K3BiAs6Se12 (P-3): theory against experiment

### Lattice constant a
| source | value | notes |
|---|---|---|
| r2SCAN meta-GGA | 9.842 Å | calculated |
| HSE06 hybrid DFT | 9.874 Å | calculated |
| expt. | 9.748 Å | single crystal |

### Lattice constant c
| source | value | notes |
|---|---|---|
| HSE06 hybrid DFT | 8.054 Å | calculated |
| r2SCAN meta-GGA | 7.891 Å | calculated |
| expt. | 7.652 Å | single crystal |